DFT results

Compound	Space group	System	Theory	Remark	Result	measured
triclinic Ti₁₆OsCu₅Te₂	#1	-	HSE06+D3	-	magnetic moment per atom 0.0 μB/atom	-
tetragonal lithium aluminum oxide	#122	-	r2SCAN+rVV10	-	volume 10 Å3/atom	LiAlO2 (P41212): volume 10.52 Å³/atom (diffraction)
monoclinic TaNb₂C₃	#12	-	r²SCAN	-	rigidity modulus 220 GPa; Young modulus 537 GPa	-
tetragonal MoO₂F	#127	-	r2SCAN+rVV10	-	maximum atomic magnetic moment μ_max 0.27 Bohr magnetons; μ_0M 0.00 T; unsigned degree of spin polarisation at E_F 0.00 %; energy change from FM to the most stable non-FM ordering -9 meV per magnetic atom	-
Y4Co19Ir	Amm2	-	r²SCAN	-	E_f -0.1 eV per atom	-
Mn2Ir	Cmcm	-	r²SCAN	-	maximum atomic magnetic moment μ_max 3.68 Bohr magnetons; μ_0M 0.00 T; unsigned degree of spin polarisation at E_F 0.00 %; energy change from FM to the most stable non-FM ordering -404.4 meV per magnetic atom	-
rhombohedral scandium carbodiimide	#167	-	diffusion Monte Carlo on cohesion (with LDA's fixed nodes)	-	atomisation energy per atom calculated with diffusion QMC 6.27 eV per atom	-
tetragonal tin	#115	-	r2SCAN+rVV10	-	theoretical density 5.96 g/cm³; energy of cohesion 3.32 eV per atom; density of states at the Fermi level 0.474 per eV per atom	Sn (A5, I41/amd): density 7.3 g/cm³ (298 K); Sn (I41/amd): cohesive energy 3.12 eV per atom (sublimation energy)
trigonal In₂SbSe₅	#156	-	r2SCAN+rVV10	-	volume 27 Å3/atom	-
orthorhombic NbCoP	#62	-	r²SCAN	-	volume 13 Å3/atom	-
tetragonal NaInS₂	#122	-	r2SCAN+rVV10	-	magnetic moment per atom 0.0 μB/atom	-
monoclinic Ba₃FeTiN₄	#13	-	r²SCAN	-	E_f -0.9 eV per atom	-
orthorhombic nickel(II) sulfate	#62	(1 1 0) face	r2SCAN+U	-	specific surface energy 0.6 J/m²	-
rhombohedral Cr₃IrS₆	#148	-	r²SCAN	-	E_f -0.9 eV per atom	-
monoclinic SrCeBiAuO₆	#6	(1 0 0) face	r²SCAN	may be polar	specific surface energy 0.8 J/m²	-
orthorhombic CrMnAsF	#59	-	r2SCAN+rVV10	-	volume 14 Å3/atom	-